First-principles data

With r²SCAN, we obtain for trigonal CoPd₂PtSi₅ (space group No. 156) (-3% uniaxial strain along [0001]) a near-Fermi-level density of states (DOS, window half-width ≈ 0.2 eV) of 0.387 states/eV per atom, a strain energy per atom of 5.072 meV atom⁻¹ and a uniaxial stress (tension positive) of -3.127 GPa. With LAK, we obtain for tetragonal AlReV₂ (space group No. 131) a near-Fermi-level density of states (DOS, window half-width ≈ 0.2 eV) of 0.434 states/eV per atom. As measured, TmMn2Ge2 (I4/mmm) has an ordered moment of 6.63 μB (polycrystal, for Tm, 2 K, neutron powder diffraction). Calculations on TmMn2Ge2 (space group I4/mmm) with PBEsol+U+SOC yield a near-Fermi-level density of states (DOS, window half-width ≈ 0.2 eV) of 1.030 states/eV per atom, a largest on-site spin moment of 2.074 μ_B and a maximum absolute site-resolved orbital moment m_orb of 2.156 μ_B. Calculations on monoclinic BCSi₂Zr₆ (space group No. 12) with GGA-PBEsol yield a near-Fermi-level density of states (DOS, window half-width ≈ 0.2 eV) of 0.737 states/eV per atom.